Q: What does rSCAN give for tetragonal Sr2RuFeO6 (P4/mmm, No. 123) (+0.75% uniaxial strain along [110])?
A: The density of states within about 0.2 eV of the Fermi level is 0.180 states/eV per atom, the spin polarisation near the Fermi level is -26.64 % and the largest spin moment on one atom is 3.592 μB.

Q: What does HSE06@PBE give for trigonal In2GaAlP4 (P3m1, No. 156)?
A: The calculated band gap is 1.39 eV.
Experiment gives Al0.25Ga0.25In0.5P (alloy, F-43m) a band gap of 2.25 eV (disordered alloy, at direct-indirect crossover composition).

Q: What does DFT (PBE) give for CdZnTe2 (P3m1)?
A: The mean electron effective mass is 0.08 m_e.

Q: What does mBJ give for alpha-PbO2-type tin dioxide (Pbcn, No. 60)?
A: The calculated smallest direct gap is 2.474 eV.
In the lab, SnO2 (Pbcn) shows a band gap of 3.74 eV (film, optical transmission).

Q: What does revPBE give for cubic zirconium nitride?
A: The volume is 12.2 Å³/atom.
Measurements on it find a volume of 11.99 Å³/atom (diffraction).

Q: What does optB86b-vdW+U give for cubic MnTi2O4 (Fd-3m, No. 227)?
A: The largest spin moment on one atom is 4.484 μB.

Task: estimate the r2SCAN meta-GGA result for Pb2HfNbO6 (P4mm) (at 9 GPa).
Answer: density of states at the Fermi level 0.448 states/eV per atom

Task: estimate the DFT (PBE) result for trigonal YInGa2O6 (P-3m1, No. 164).
Answer: volume 12.5 Å³/atom

Q: What does DFT (PBEsol) give for monoclinic sodium silicide (C2/c, No. 15) (+2.4% biaxial strain in the (001) plane)?
A: The mean electron effective mass is 0.28 m_e.

Q: What does B3LYP give for cubic boron phosphide (F-43m, No. 216) (on the lattice of BAs)?
A: The calculated smallest direct gap is 4.719 eV.
In the lab, BP (F-43m) shows a smallest direct gap of 4.25 eV (film, photo- and electroreflectance).

Task: estimate the HSE06@PBE result for Ag2PbGeSe4 (I-4) (+2% uniaxial strain along [110]).
Answer: calculated smallest direct gap 1.613 eV

Task: estimate the DFT (PBEsol) result for rhombohedral NiRu (R-3m, No. 166).
Answer: density 11.02 g/cm³, mean distance to the nearest neighbour 2.555 Å, lattice constant a 2.590 Å, lattice constant c 12.43 Å and mean distance from the Ru site to its 12 nearest neighbours 2.573 Å